At the DFT (PBE) level, iron(III) oxide (Pbcn, no. 60) shows a calculated E_g^dir of 1.34 eV. When Fe2O3 (corundum, R-3c) is measured, the smallest direct gap is 2.58 eV (photoelectrochemical spectral response).
According to r2SCAN+U, FeMnAgO₄ (P2/m, no. 10) has a calculated E_g^dir of 1.33 eV.
According to r2SCAN+U, Rb₃CrO₇C₂ (P2/m, no. 10) has a calculated E_g^dir of 2.36 eV.
At the HSE06 hybrid DFT level, gadolinium oxytelluride (I4/mmm, no. 139) shows a calculated E_g^dir of 3.00 eV.
According to HSE06 hybrid DFT, NaKSO₄ (Ama2, no. 40) has a calculated E_g^dir of 6.71 eV and a theoretical density of 2.38 g cm⁻³.
At the HSE06 hybrid DFT level, BaHfF6 (P-31c) shows a calculated E_g^dir of 8.94 eV, a theoretical density of 3.74 g cm⁻³ and a ΔE vs. competing phases of 9 meV per atom.
At the r2SCAN+rVV10 level, KAg2SbS4 (I222) shows a calculated E_g^dir of 0.93 eV.
At the HSE06 hybrid DFT level, TcLi₂Cl₆ (C2/m, no. 12) shows a calculated E_g^dir of 3.31 eV.
According to HSE06 hybrid DFT, CsYCdSe3 (Cmcm) has a calculated E_g^dir of 3.14 eV. In the lab, it shows an optical gap of 2.54 eV (for light along the 11.1 Å axis, at an unstated temperature, by optical absorption, on a single crystal).
According to HSE06 hybrid DFT, monoclinic ScKRb₂F₆ has a calculated E_g^dir of 8.92 eV.
According to r2SCAN+U, rubidium hexafluorocobaltate(III) (C2/m, no. 12) (no spin) has a calculated E_g^dir of 3.93 eV.
At the HSEsol level, LaHTe (P6₃/mmc, no. 194) shows a calculated E_g^dir of 2.55 eV, a theoretical density of 6.72 g cm⁻³ and a ΔE vs. competing phases of 18 meV per atom.
According to r2SCAN+rVV10, rubidium lead tribromide (Pnma, no. 62) has a calculated E_g^dir of 3.27 eV.
At the HSE06 hybrid DFT level, AlRb₃F₆ (Fm3̄m, no. 225) shows a calculated E_g^dir of 8.49 eV.
According to HSE06+D3, GeBr3 (C2/m) has a calculated E_g^dir of 3.83 eV, a theoretical density of 3.79 g cm⁻³ and a ΔE vs. competing phases of 3 meV per atom.
At the HSE06 hybrid DFT level, Li₂SiTeO₆ (P3̄1c, no. 163) shows a calculated E_g^dir of 5.55 eV.
According to HSE06 hybrid DFT, Mg₅O₄Te (P4/nmm, no. 129) has a calculated E_g^dir of 2.01 eV.
At the HSE06 hybrid DFT level, NaLi₅C₃O₉ (C2, no. 5) shows a calculated E_g^dir of 6.60 eV, a theoretical density of 2.09 g cm⁻³ and a ΔE vs. competing phases of 20 meV per atom.
According to r2SCAN0, HeCs₂SiF₆ (Fm3̄m, no. 225) has a calculated E_g^dir of 11.33 eV, a theoretical density of 3.90 g cm⁻³ and a ΔE vs. competing phases of 1 meV per atom.
At the r2SCAN+U level, Mn2SnO6 (P42/mnm) shows a calculated E_g^dir of 1.12 eV.
At the r2SCAN meta-GGA level, CuNbS2 (P-6m2) shows a calculated E_g^dir of 1.03 eV.
At the HSE06 hybrid DFT level, TlLiTe (P4/nmm, no. 129) shows a calculated E_g^dir of 1.97 eV.
According to r2SCANh, thallium(I) molybdate (R3, no. 146) has a calculated E_g^dir of 4.89 eV, a theoretical density of 5.28 g cm⁻³ and a ΔE vs. competing phases of 55 meV per atom.
According to HSE06 hybrid DFT, Hf₃Sc₂Bi₂S₁₂ (P1, no. 1) has a calculated E_g^dir of 2.46 eV.